Simulation summary

Within PBEsol+D3, CdSe (space group P42/mnm) is found to have an average volume per atom of 28.6 Å³/atom. When CdSe (P63mc) is measured, the volume is 28.05 Å³/atom (diffraction).
Sn2MnO4 (space group P42/mbc) was studied in PBEsol (remark: not the ground state), where its total magnetic moment per atom equals 0.42 Bohr magnetons per atom.
Within PET-OMAD-S (machine-learned potential), ordered Mg0.5Hg0.5S (space group Pmn2_1, orthorhombic) is found to have a ΔEf of -0.80 eV atom⁻¹.
Within PET-MAD-S 1.6 (machine-learned potential), Mg2Pb3S3Se2 (space group R-3m, rhombohedral) is found to have an elastic modulus C44 of 39.39 GPa, a Poisson's ratio from the Hill-averaged bulk and shear moduli of 0.279, a polycrystalline longitudinal sound velocity of 3.943 km s⁻¹, a transverse sound velocity vt of the polycrystalline aggregate of 2.183 km s⁻¹ and a Debye temperature ΘD from the average sound velocity of 250.6 K.
BaAg2Ga3 (space group P6/mmm, hexagonal) was studied in HSE06, where its ΔEf equals -0.29 eV atom⁻¹.
AlIn3PAsSb2 (space group Cm) was studied in PBEsol, where its isotropic shear modulus μ (Hill approximation) equals 25.96 GPa, its polycrystalline Young's modulus (Hill) equals 67.04 GPa, its highest Γ-point phonon frequency of the simulation cell equals 371.2 1/cm, its mixing enthalpy with respect to I-42m In4PAsSb2 and I-42m Al4PAsSb2 equals 1.441 meV per atom, its Poisson's ratio from the Hill-averaged bulk and shear moduli equals 0.291 and its theoretical Vickers hardness (Hv, empirical model) equals 3.920 GPa.
TiPtPd2 (space group Cmcm) was studied in AM05 (remark: doubtful: it includes the strain energy of another functional's geometry), where its ΔEf equals -0.74 eV atom⁻¹.
Within LDA, PtAgCu (space group P3m1, trigonal) is found to have a N(E) within ~0.2 eV of EF of 0.340 states/eV per atom and a mean Fermi velocity ⟨vF⟩ of 8.785 10⁵ m/s.
Within PET-OMat-S+D3(BJ) (machine-learned potential), TeSe2 (space group C2, monoclinic) (-1% uniaxial strain along [010]) (remark: doubtful: it relaxed to a cell whose proportions differ from the given one's by over 8%) is found to have an E_strained − E_unstrained of 0.281 meV per atom and an applied uniaxial stress (σ > 0 for tension) of -0.272 GPa.
Within r²SCAN, SrCuH4 (space group I4/mcm) is found to have a ΔEf of -0.10 eV atom⁻¹.
Within r2SCAN+D3(BJ)-ATM, Ba2ScAgO4 (space group P4/mmm, tetragonal) is found to have a low-frequency dielectric constant of 17.9.
Within HSE06, LaTiSi3 (space group P6_3/mmc, hexagonal) (remark: doubtful: it includes the strain energy of another functional's geometry) is found to have a ΔEf of -0.74 eV atom⁻¹.